Calculated properties

tetragonal Ga2ZnV (No. 123) was studied in DFT (PBEsol), where its lowest optical phonon frequency at Γ (imaginary shown as negative) equals 150.2 1/cm.

Within PET-OMat-S (machine-learned potential), TiVGe (P4/nmm) is found to have a formation energy of -0.57 eV per atom.

In the lab, unstrained PdTi2 (MoSi2 type, I4/mmm) shows a = 3.095 Å. MoSi2-type PdTi2 (-1.5% (110) biaxial strain) was studied in r2SCAN meta-GGA, where its cell parameter a equals 3.102 angstrom, its lattice parameter c equals 9.772 angstrom, its ρ_calc equals 7.143 g/cm3, its average nearest-neighbor distance equals 2.692 angstrom, its shortest center-to-vertex distance in the Pd coordination polyhedron equals 2.692 angstrom and its maximum first-shell Pd–neighbour separation r_max equals 2.743 angstrom.

hexagonal Ga3Cu2La (No. 191) was studied in TM, where its mean atomic volume equals 16.8 Å3/atom.

Within DFT (PBEsol), Ir2PdCd3 (Cmmm) is found to have a density of states within about 0.2 eV of the Fermi energy of 0.550 states/eV per atom.

rhombohedral Mo2V5 (No. 166) was studied in DFT (PBEsol), where its G_VRH equals 48.88 GPa, its E_VRH equals 136.5 GPa, its c11 equals 282.1 GPa, its c12 equals 188.5 GPa, its c13 equals 183.1 GPa and its c33 equals 301.8 GPa.

Within PET-OMAD-S (machine-learned potential), tetragonal Mo2TiCN2 (No. 107) is found to have a mean atomic volume of 10.0 Å3/atom.

Within HSE06 hybrid DFT, Ti4Cu3Hg (I4/mmm) (remark: doubtful: the cells may be in different spin or electronic states, so their differences needn't come from the stated change) is found to have a density of states within about 0.4 eV of the Fermi energy of 0.882 states/eV per atom and an E_mix (ref. TiHg and TiCu, both P4/mmm) of 60.12 meV per atom.

tetragonal NbGaSr2O6 (No. 87) was studied in DFT (PBEsol), where its static k value equals 31.1.

Within HISS+SOC, rhombohedral BiInRb2I6 (No. 148) (-1.2% (11-20) biaxial strain) (remark: doubtful: the gap is so narrow that the bands may be crossed or inverted) is found to have a theoretical band gap E_g of 0.10 eV.

Within HSE06 hybrid DFT, Ge4C (R3m) (+1% biaxial strain in the (0001) plane) is found to have a mean atomic volume of 18.7 Å3/atom.

TaNbAsP (Imm2) was studied in r2SCAN-L, where its density of states within about 0.2 eV of the Fermi energy equals 0.142 states/eV per atom.

tetragonal Hf3Ba4O10 (No. 139) (at p = 8 GPa) was studied in OFR2, where its mean atomic volume equals 14.4 Å3/atom.

Within HSE06 hybrid DFT, WFeIrRh (I-4m2) (remark: without LO-TO splitting) is found to have a top zone-centre optical mode of 256 1/cm.

tetragonal ordered Rb0.5Na0.5MgAs (No. 99) was studied in DFT (PBEsol), where its formation energy equals -0.62 eV per atom.

Within PET-OMat-S+D3(BJ) (machine-learned potential), HfCl2 (R3m) is found to have a mean atomic volume of 20.7 Å3/atom.

Within HSE06 hybrid DFT, orthorhombic InCu2 (No. 63) (+1.5% (001) biaxial strain) is found to have a theoretical band gap E_g of 0.00 eV.

Within MACE-MPA-0 (machine-learned potential), Al4GaP3Se3 (Pmm2) is found to have a transverse sound velocity v_t of the polycrystalline aggregate of 3.057 km s⁻¹ and a Debye temperature (elastic) of 356.4 K.

When Bi2Se2Te (R-3m) is measured, the highest zone-centre phonon is 159 cm⁻¹ (rhombohedral tetradymite-type, 300 K, polarised micro-Raman). Within DFT-LDA, tetradymite-type Bi2Se2Te (remark: without LO-TO splitting) is found to have a top zone-centre optical mode of 170 1/cm.

orthorhombic PbSn3Si2 (No. 44) (+3.6% (100) biaxial strain) was studied in PET-OMat-S (machine-learned potential), where its mean atomic volume equals 33.2 Å3/atom.

Within DFT-LDA, hexagonal Ba3Na3AsSb2 (No. 189) is found to have a lowest optical phonon frequency at Γ (imaginary shown as negative) of 73.02 1/cm.

tetragonal AlPt2HfCa (No. 119) was studied in DFT (PBEsol), where its density of states within about 0.2 eV of the Fermi energy equals 0.673 states/eV per atom, its unscreened plasma energy averaged over polarisation directions equals 3.911 eV, its unscreened plasma energy in the basal plane equals 4.106 eV, its intraband plasma frequency ω_p (E ∥ c) equals 3.488 eV, its direction-averaged resistivity scaling figure of merit (ρ_0λ) equals 14.31 10⁻¹⁶ Ω m² and its bulk resistivity × MFP, basal plane equals 13.12 10⁻¹⁶ Ω m².

tetragonal ZnPt2Sc3 (No. 123) was studied in DFT (PBEsol), where its mean atomic volume equals 17.5 Å3/atom.

Within r2SCAN+rVV10, cubic ordered Hf0.5Ti0.5Fe2 (No. 216) (remark: doubtful) is found to have a mean atomic volume of 13.7 Å3/atom.

Within DFT (PBEsol), tetragonal ZnPt2ScLa (No. 119) (-1.5% (001) biaxial strain) is found to have a mean atomic volume of 20.0 Å3/atom.

Y5ScWO12 (P1) was studied in r2SCAN meta-GGA, where its frequency of the highest optical mode at Γ in the computed cell equals 808.6 1/cm and its E_mix (ref. Sc6WO12 and Y6WO12, both R-3) equals 5.223 meV per atom.

Within r2SCAN+rVV10, triclinic ordered Sn0.5Si0.25Ge0.25Se2 (No. 2) (remark: doubtful: it includes the strain energy of another functional's geometry) is found to have a formation energy of -0.33 eV per atom.

Within rVV10, Sb4Se3 (R-3m) (at 3 GPa) is found to have a mean atomic volume of 27.8 Å3/atom.

Within DFT (PBEsol), cubic Ba4Te3O (No. 221) is found to have a formation energy of -1.68 eV per atom.

trigonal Ge3Si2C (No. 156) (-0.5% (10-10) biaxial strain) was studied in r2SCAN meta-GGA, where its mean atomic volume equals 18.0 Å3/atom.

Measurements on unstrained Pd3Fe (Pm-3m) find a band gap of 0 eV (a metal, no gap). L12 Pd3Fe (+4.5% (110) biaxial strain, out-of-plane dimension fixed) was studied in DFT (PBEsol), where its theoretical band gap E_g equals 0.00 eV.

Within DFT-LDA, Nb4C2SnS (P-6m2) is found to have a theoretical band gap E_g of 0.00 eV.